First-principles data

GFN1-xTB (tight binding) predicts that InAuAl2P4 [Pmm2] (-1.6% [010] uniaxial strain) has an energy relative to the unstrained cell of 0.885 meV/atom and a uniaxial stress, positive in tension of -0.842 GPa.
DFT (LDA) predicts that MgSnO2 [P4mm] has a lowest optical phonon at the zone centre (negative if imaginary) of 207.2 cm⁻¹.
rev-vdW-DF2 predicts that W2Mo2STe7 [Pm] (-1% uniaxial strain along [100]) has a longest distance from S to its first shell of neighbours of 2.456 Å and a mean transverse strain of 0.204 %.
DFT-PBE gives Hg2Zn2S3Se [Pm] an energy of formation of -0.41 eV per atom.
mBJ gives NaAsSeTe [P3m1] a mean electron mass of 0.29 electron masses.
PET-OMAD-S (machine-learned potential) gives Bi2O3 [Fdd2] a volume of 16.4 Å³ per atom. When Bi2O3 (P-421c) is measured, the volume is 16.88 Å³/atom (diffraction).
optB88-vdW+U predicts that ordered MnSe0.75Te0.25 [Pmm2] (-1.2% [100] uniaxial strain) has a net moment of 0.00 μB per atom.
DFT-PBEsol predicts that monoclinic HfO2 [P21/c] (remark: without LO-TO splitting) has a top optical phonon of 768 cm⁻¹. Experiment gives HfO2 (P21/c) a highest zone-centre phonon of 773 cm⁻¹ (Raman scattering).
PET-MAD-S 1.6 (machine-learned potential) gives CsRbSnF6 [P3m1] a shear modulus (Hill average) of 14.27 GPa, a Young's modulus (Hill average) of 36.51 GPa, an elastic constant C11 of 48.79 GPa, an elastic constant C12 of 20.73 GPa, an elastic constant C13 of 16.37 GPa and an elastic constant C33 of 44.30 GPa.
PBEsol+D3(BJ) gives InGaAlP3 [Cm] (remark: doubtful) a mean electron mass of 0.34 electron masses.
DFT (LDA) predicts that a 2D sheet of BiSbI6 has a computed smallest direct gap of 2.426 eV.
PET-OMat-S (machine-learned potential) predicts that CoPd2Ni3 [Amm2] (-3.6% isotropic strain within the (001) plane) has a volume of 12.1 Å³ per atom.